Computed values

Formula & Symmetry & Theory & Result & lab value \\
\hline
Ba3I5Cl & P2_1/m & GGA-PBE & net spin moment 0.00 μ_B/atom & - \\
KSrVO4 & Pnma & r²SCAN & average volume per atom 15.4 Å³ per atom & volume = 15.30 Å³/atom (diffraction) \\
MnO3Cl & Cmc2_1 & GGA-PBE & average volume per atom 23.6 Å³ per atom & - \\
Cs3OI & P6_3/mmc & HSE & calculated VBM–CBM gap 2.94 eV & - \\
AgCsF3 & I4/mcm & r²SCAN & density ρ 5.53 g cm⁻³; energy relative to competing phases -40 meV per atom; atomization energy per atom 3.32 eV/atom & - \\
MgOsSi & Pnma & r²SCAN & average volume per atom 15.4 Å³ per atom & - \\
Ga2Mg2La & I4/mmm & r²SCAN & calculated VBM–CBM gap 0.00 eV & - \\
dysprosium tribromide (DyBr3) & R-3 & GGA-PBE & formation energy -1.92 eV/atom & formation enthalpy = -836.2 kJ/mol (298 K) \\
Al3Ga2HgBa3 & P-62m & r²SCAN & formation energy -0.42 eV/atom & - \\
WK2NCl5 & I4mm & r2SCAN+U+rVV10 & average volume per atom 24.9 Å³ per atom & - \\
OsOF3 & I4/m & r2SCAN+rVV10 & formation energy -1.72 eV/atom & - \\
TiCaF4 & I4_1/amd & r2SCAN+U & average volume per atom 12.4 Å³ per atom & - \\
Hf4As3Te2 & R3m & r2SCAN+rVV10 & average volume per atom 23.0 Å³ per atom & - \\
Ra2FrSbBr2 & P6_3/mmc & r2SCAN+rVV10 & net spin moment 0.00 μ_B/atom & - \\
NiAgK2F6 & P4/mbm & r2SCAN+U & density ρ 4.16 g cm⁻³ & - \\
plumbous sulfate (PbSO4) & I-42m & r2SCANh & calculated VBM–CBM gap 5.65 eV & - \\